Formula; Space group; System; expt.; Theory; Result
LiGe2N3; #44; -; LiGe2N3 (Cmc21): band gap = 3.9 eV (powder, diffuse reflectance), band gap = 4.16 eV; HSE06; "calculated least direct gap 3.40 eV; calculated band gap with spin-orbit coupling 3.22 eV; density 4.91 g/cm³; energy above competing phases 34 meV/atom"
2H-SnS2; P-3m1; -; -; rev-vdW-DF2; volume 23 Å³/atom
SnZnMgO4; #95; -; -; r2SCAN; "density 5.64 g/cm³; energy above competing phases -16 meV/atom; cohesive energy 4.68 eV/atom"
Ti2CuS4; #166; -; -; r2SCAN; energy of formation -1.3 eV/atom
NbZrO4F; #17; -; -; r2SCAN+rVV10; "density-of-states mass of the electrons 4.01 mₑ; density-of-states mass of the holes 2.77 mₑ; electrons' least distance to the next band, among the states near their edge 0.07 eV; electron mass in the lightest direction 0.92 mₑ; electron mass in the heaviest direction 45.28 mₑ; distance from the electrons' edge to the other spin's 0.00 eV"
magnesium cyanamide; #122; -; -; r2SCAN; "mean surface energy of the equilibrium shape 0.70 J/m²; share of the equilibrium shape on its main form of face 40 %; flatness of the equilibrium shape 1; elongation of the equilibrium shape 2.134; sphericity of the equilibrium shape 0.88; formation energy of a 5 nm particle -0.578 eV per atom"
NbTlB2O6; #33; -; -; HSE06; "calculated least direct gap 4.88 eV; calculated band gap with spin-orbit coupling 4.69 eV"
BaSiN2; Cmce; -; volume = 15.09 Å³/atom (150 K, diffraction); r2SCAN; volume 15 Å³/atom
Sr8As5Cl; #82; -; -; r2SCAN+rVV10; "shear modulus 24 GPa; Young's modulus 59 GPa"
Fe7Co24Ge; Pm-3m; -; -; r2SCAN; energy of formation 0.0 eV/atom
TiZn2ON2; #36; (111)-oriented surface; -; r2SCAN+rVV10; surface energy 1.7 J/m2
GaNb4C2; #63; isolated Li impurity; -; r2SCAN; "heat of solution of Li 0.76 eV; heat of solution of Li at saturation 1.03 eV; change of volume by one atom of Li -1.7 Å³"
Rh5ThAs2; #71; -; -; r2SCAN; "shear modulus 83 GPa; Young's modulus 217 GPa"
aluminum telluride; #9; -; Al2Te3 (hexagonal, P63mc): band gap = 2.3 eV; G₀W₀@r2SCAN; calculated band gap by G0W0 2.57 eV
VBaCsSe4; #11; -; -; r2SCAN+rVV10; "elongation of the equilibrium shape 1.16; flatness of the equilibrium shape 1.443; share of the equilibrium shape on its main form of face 32 %; mean surface energy of the equilibrium shape 0.28 J/m²; formation energy of a 5 nm particle -1.419 eV per atom; sphericity of the equilibrium shape 0.86"
Mg2Ni4Ga3; Cmce; -; -; r2SCAN; energy of formation -0.3 eV/atom